First-principles data

When trigonal AuInS2 in P3m1 is calculated with GGA-PBEsol, the atomic volume is 24.2 Å3/atom. We ran SevenNet-l3i5 (machine-learned potential) on β-O2Pt and found that its atomic volume is 11.2 Å3/atom. When orthorhombic Hg2S4SeZn3 in Imm2 (+4.5% shear strain between [100] and [010]) is calculated with GGA-PBEsol, the hole eff. mass (directional harmonic avg.) is 0.160 m0, the elastic strain energy is 2.045 meV per atom and the shear component of the stress tensor is 0.656 GPa. We ran SevenNet-l3i5 (machine-learned potential) on orthorhombic HfO8Ta3 in Pmmm and found that its K0 is 242 GPa. When tetragonal AlIn5N6 in P-4m2 (+0.75% biaxial strain in the (001) plane) is calculated with PET-OMAD-S (machine-learned potential), the elastic strain energy is 0.724 meV per atom and the mean in-plane normal stress in the tension-positive convention is 1.055 GPa. We ran GGA-PBE on WAl4 in Cm (+1% biaxial strain in the (010) plane) and found that its largest W–ligand distance in the first coordination shell is 2.865 Å and its strain component in the direction normal to (010) is -0.527 %. In the lab, Au3Fe (alloy, Fm-3m) shows an ordered moment of 3 μB (for Fe, SQUID magnetometry). When monoclinic Au3Fe in C2/m is calculated with WC, the DOS within ~0.2 eV of EF is 0.687 states/eV per atom, the ⟨vF⟩ is 4.120 10⁵ m/s, the spin polarisation in the vicinity of the Fermi level is -60.63 % and the largest local magnetic moment (spin contribution) is 2.949 μB. When a freestanding sheet of CaCl4Hg is calculated with HSE06@PBE, the ionization potential (IP) is 8.69 eV. When trigonal HgS2Se2Zn3 in P3m1 is calculated with SevenNet-0 (machine-learned potential), the lowest zone-center optical phonon frequency (negative if imaginary) is 30.43 cm⁻¹. We ran GGA-PBEsol on BaPbNb2O6 in P4/mmm and found that its formation enthalpy is -2.51 eV per atom. We ran GGA-PBEsol on alpha-NiS in P63/mmc (+2% biaxial strain in the (0001) plane) and found that its lowest zone-center optical phonon frequency (negative if imaginary) is 59.27 cm⁻¹. We ran LDA on TaMoS4 in P-6m2 (at 6 GPa) and found that its DOS within ~0.2 eV of EF is 0.396 states/eV per atom. We ran r²SCAN on orthorhombic As3BiIn3P in Amm2 and found that its DOS within ~0.2 eV of EF is 0.171 states/eV per atom. When HfSiO4 in I41md is calculated with revTPSS, the hole eff. mass (directional harmonic avg.) is 1.695 m0. We ran SevenNet-0 (machine-learned potential) on L12 Fe3Ni and found that its vL (polycrystal) is 5.176 km s⁻¹, its S-wave velocity of the polycrystalline material is 2.062 km s⁻¹ and its Debye temperature (elastic) is 307.3 K. When CrSnO4 in Cmmm is calculated with BLYP, the net magnetization is 0.33 μB per atom. When monoclinic C2N2S2Sr in C2/c (-0.8% uniaxial strain along [010]) is calculated with HSEsol, the calculated direct band gap is 4.920 eV. When rhombohedral HfO6SnZn2 in R3 (-2.4% biaxial strain in the (11-20) plane) is calculated with SevenNet-0 (machine-learned potential), the elastic strain energy is 11.32 meV per atom and the mean in-plane normal stress in the tension-positive convention is -6.555 GPa. We ran MACE-MPA-0 (machine-learned potential) on cubic MoNaS3 in Pm-3m (remark: without LO-TO splitting) and found that its highest Γ-point phonon frequency is 328 cm⁻¹. We ran GGA-PBEsol on rhombohedral CdMgS2 in R3m (+1% biaxial strain in the (0001) plane) (remark: without LO-TO splitting) and found that its highest Γ-point phonon frequency is 332 cm⁻¹. When MnP-type NiSi in Pnma (+3% biaxial strain in the (001) plane, other dimensions held) is calculated with PET-OMat-S (machine-learned potential), the elastic strain energy is 23.92 meV per atom and the mean in-plane normal stress in the tension-positive convention is 9.801 GPa. We ran GGA-PBEsol on cubic BiLiPtRh in F-43m and found that its DOS within ~0.2 eV of EF is 0.899 states/eV per atom and its ⟨vF⟩ is 2.917 10⁵ m/s. We ran LDA on monoclinic As4Mo4PW in Cm (+2.4% biaxial strain in the (001) plane, other dimensions held) and found that its DOS within ~0.2 eV of EF is 0.486 states/eV per atom, its elastic strain energy is 28.89 meV per atom and its mean in-plane normal stress in the tension-positive convention is 11.58 GPa. When hexagonal Ge3Ir6Si3Zr in P-6m2 is calculated with GGA-PBE, the atomic volume is 15.6 Å3/atom.